Compound; Space group; Theory; V/N [Å3/atom]; experiment
ordered Li₂Se₀.₇₅S₀.₂₅; Pm3̄m; MACE-MPA-0 (machine-learned potential); 17.7; -
ZrPtS₂Se₂; Pm; r2SCAN+D3(BJ); 21.8; -
zincblende HgSe; F4̄3m; Stillinger-Weber (force field); 28.2; volume = 27.98 Å³/atom (diffraction)
Pb2TeSe; P4/mmm; GFN1-xTB (tight binding); 28.2; -
Mn2ZnAl; P4/mmm; PBE; 13.3; -
Fe₃Ni₂; C2/m; MACE-MPA-0 (machine-learned potential); 11.6; -
Ga₃Sc₂AlP₃N₃; Cm; PBEsol; 15.9; -
NiCu₅; P2/m; PBE; 11.8; -
AuAlGa; F-43m; PBEsol; 18.2; -
ordered Rb₀.₅K₀.₅Sr₃; P6̄m2; PET-OMat-S (machine-learned potential); 59.6; -
ordered Cd₀.₅Zn₀.₅Cl₂; C2/m; PET-OMat-S+D3(BJ) (machine-learned potential); 23.2; -
ordered Ga₀.₅Al₀.₅As₀.₇₅P₀.₂₅; Fmm2; GFN1-xTB (tight binding); 22.5; -
Ti₂ZnSi; Pmmm; PET-OMat-S (machine-learned potential); 15.0; -
ScNbO₄; I4₁/a; PBE; 11.2; -
ordered Mg₀.₂₅Cd₀.₇₅S₀.₃₇₅Se₀.₆₂₅; Cm; LDA; 25.3; -
Si₄GeC₃; P3m1; GFN1-xTB (tight binding); 14.3; -
BaSrIrO4; I4mm; r2SCAN+rVV10; 14.5; -
ordered AlSe₀.₅S₀.₅; P6₃mc; PET-OMAD-S+D3(BJ) (machine-learned potential); 21.9; -
Li₂AgPb; F4̄3m; PET-MAD-S 1.6 (machine-learned potential); 18.9; volume = 18.61 Å³/atom (diffraction)
ordered In₀.₅Ga₀.₅N; Pmn2₁; PBE; 14.0; -
In₂O₃; C2/m; MACE-MPA-0 (machine-learned potential); 13.7; In2O3 (R-3c): volume = 12.61 Å³/atom (diffraction)
CoCuAl; F4̄3m; MACE-MPA-0 (machine-learned potential); 14.2; -
ordered ZnSe₀.₇₅Te₀.₂₅; P1; PET-OMat-S+D3(BJ) (machine-learned potential); 24.0; -
ordered In₀.₅Al₀.₅Br₂; P1̄; rev-vdW-DF2; 29.6; -